Computed values

With PET-OMat-S (machine-learned potential), we obtain for orthorhombic Sr2Si3 [Cmcm, no. 63] (under biaxial strain of -1.2% in the (001) plane) a strain energy E_s of 1.351 meV/atom and an avg. in-plane stress (+ = tension) of -0.729 GPa.

With DFT (r2SCAN), we obtain for Mg4La4BiAs3O2 [Amm2] a bulk elastic modulus of 79 GPa.

With WC, we obtain for tetragonal VNi3Se4 [P-42m, no. 111] (under biaxial strain of +2% in the (001) plane) a DOS within ~0.2 eV of E_F of 1.041 states/eV per atom.

In experiments on unstrained Ba3GeO (orthorhombic inverse perovskite, Pnma), the band gap is 0.58 eV (ceramic, 300 K, diffuse reflectance). Calculations on cubic Ba3GeO [Pm-3m, no. 221] (at the lattice parameters of Ba3SnO) with LC-ωPBE yield a theoretical band gap of 3.6 eV.

With DFT (PBEsol), we obtain for orthorhombic Ba4YBiO8 [Cmmm, no. 65] a theoretical band gap of 1.6 eV.

With DFT (PBEsol), we obtain for monoclinic In5Br4I [C2/m, no. 12] ([001], [010] shear strain component = +3.6%) a strain energy E_s of 1.961 meV/atom and a shear stress of 0.519 GPa.

Calculations on fluorite-type AuIn2 ([001], [110] shear strain component = +3.6%) with r²SCAN+SOC (remark: doubtful) yield a strain energy E_s of 1.697 meV/atom.

Calculations on CuPb5 [P4/mmm] with DFT (PBEsol) yield a DOS within ~0.2 eV of E_F of 0.430 states/eV per atom.